Simulation summary

| Crystal | Space group | Case | Functional | Remark | Result | experimental value |
|---|---|---|---|---|---|---|
| CaScSeS | R3m | on the lattice of CaYSeS | HSE | - | computed band gap 0.00 eV | - |
| Ga2Si2P3Br3 | - | isolated sheet | mTASK | doubtful | electron affinity 3.14 eV | - |
| cubic Ba2FeTaO6 | Fm-3m, #225 | spins 120° spiral | GGA-PBEsol | - | mean distance to the nearest neighbour 2.172 Å | - |
| rock-salt RbCl | - | - | vdW-DF2 | - | bulk modulus 23 GPa | bulk modulus = 16 GPa (NaCl type) |
| orthorhombic Ca2Al2O5 | Immm, #71 | on the lattice of Sr2Al2O5 | evGW0@r2SCAN | - | computed band gap 4.86 eV | - |
| trigonal TiMoCo | P3m1, #156 | - | GGA-PBEsol | - | net moment 0.14 μB per atom | - |
| TiNb2Mo3 | Cmmm | - | BEEF-vdW | - | volume 16.6 Å³ per atom | - |
| tetragonal Sm4SbSe3 | I4/mmm, #139 | -1% biaxial strain in the (001) plane | GGA-PBEsol | - | net moment 2.87 μB per atom | - |
| tetragonal YSc2ZnN | P4/mmm, #123 | - | MACE-MPA-0 (machine-learned potential) | - | bulk modulus 94 GPa | - |
| tetragonal SiSeS | P-4m2, #115 | on the lattice of GeSeS | rev-vdW-DF2 | - | elastic constant C33 22.54 GPa; Poisson's ratio (Hill average) 0.207 | - |
| triclinic FePdSe4 | P-1, #2 | - | HISS | - | computed band gap 0.00 eV | - |
| tetragonal CSe2 | P4_2/mnm, #136 | at 1.5 GPa | DFT-LDA | - | computed band gap 1.39 eV | - |
| LaPdSb2 | P4/nmm | on the lattice of UPdSb2 | PBEsol+SOC | - | density of states within about 0.4 eV of the Fermi level 0.604 states/eV per atom | - |
| cubic La2AgSi | Fm-3m, #225 | - | RPA@r2SCAN | - | energy of formation -0.40 eV per atom | - |
| tetragonal Ba3YZn4 | P4/mmm, #123 | - | SevenNet-0 (machine-learned potential) | - | shear modulus (Hill average) 11.57 GPa; Young's modulus (Hill average) 30.07 GPa; elastic constant C11 39.70 GPa; elastic constant C12 19.10 GPa; elastic constant C13 16.78 GPa; elastic constant C33 39.97 GPa | - |
| In3Al2Sb5 | R3m | - | HSE | - | computed band gap 0.88 eV | - |
| tetragonal PdNiInSb | P4mm, #99 | - | GGA-PBEsol | - | volume 17.6 Å³ per atom | - |
| orthorhombic Au7Cu2In2 | Immm, #71 | on the lattice of Au7Ag2In2 | GGA-PBEsol | - | computed band gap 0.00 eV | - |
| TaNb3C4 | Pm-3m | - | PET-MAD-S 1.6 (machine-learned potential) | - | longitudinal speed of sound in a polycrystal 6.433 km/s; transverse speed of sound in a polycrystal 3.640 km/s; elastic Debye temperature 537.3 K | - |
| monoclinic La3Ni4Ga2 | C2/m, #12 | -0.8% biaxial strain in the (100) plane | r²SCAN | - | longest distance from Ni to its first shell of neighbours 3.178 Å; strain normal to the (100) plane 1.295 % | - |
| cubic CaAg | Pm-3m, #221 | - | DFT-LDA | - | elastic constant C44 26.71 GPa; Poisson's ratio (Hill average) 0.311; longitudinal speed of sound in a polycrystal 3.805 km/s; transverse speed of sound in a polycrystal 1.991 km/s; elastic Debye temperature 233.9 K | - |
| trigonal CoNi3Au3In3 | P3m1, #156 | - | SevenNet-l3i5 (machine-learned potential) | - | shear modulus (Hill average) 25.25 GPa; Young's modulus (Hill average) 70.17 GPa; elastic constant C11 135.9 GPa; elastic constant C12 99.04 GPa; elastic constant C13 71.11 GPa; elastic constant C33 200.7 GPa | - |
| A15 Fe | Pm-3n, #223 | - | MEAM (force field) | - | volume 12.0 Å³ per atom | Fe (Im-3m): volume = 11.78 Å³/atom (diffraction) |
| hexagonal Co3Ni | P-6m2, #187 | at 8 GPa | MEAM (force field) | - | volume 10.6 Å³ per atom | - |